Computed values

Crystal & Symmetry & System & experimental value & Theory & Remark & Result \\
\hline
monoclinic OTa$_{6}$ & C2/m & -1.2% biaxial strain in the (001) plane & - & r2SCAN & - & density of states within about 0.2 eV of the Fermi level 0.487 states/eV per atom; energy relative to the unstrained cell 5.041 meV/atom; mean in-plane stress, positive in tension -4.213 GPa \\
trigonal CdPb$_{2}$STe$_{2}$ & P$\bar{3}$m1 & - & - & SCAN & - & mean electron effective mass 0.20 electron masses \\
rhombohedral CrMo$_{3}$Ru$_{2}$ & R$\bar{3}$m & -1.2% biaxial strain in the (11-20) plane & - & MACE-MPA-0 (machine-learned potential) & without LO-TO splitting & highest zone-center phonon frequency 246 cm⁻¹ \\
ZrNi5As & P4/mmm & on the lattice of ZrPd5As & - & HSE06 & - & calculated band gap 0.00 eV \\
tetragonal Br$_{2}$Cl$_{4}$Cs$_{2}$InNa & I4/mmm & - & - & LDA & - & mean electron effective mass 0.36 electron masses \\
orthorhombic LaInO3 & Pnma & - & volume 13.97 Å³/atom (295 K, diffraction) & r2SCAN & - & volume 14.1 Å³ per atom \\
triclinic Au$_{2}$Ba$_{2}$Na$_{2}$SeTe$_{3}$ & P1 & - & - & PBEsol & - & volume 33.1 Å³ per atom \\
hexagonal elemental nitrogen & P6$_{3}$/mmc & +4.5% uniaxial strain along [11-20], other dimensions held & - & r2SCAN+rVV10 & - & energy relative to the unstrained cell -1.497 meV/atom; uniaxial stress, positive in tension 0.263 GPa \\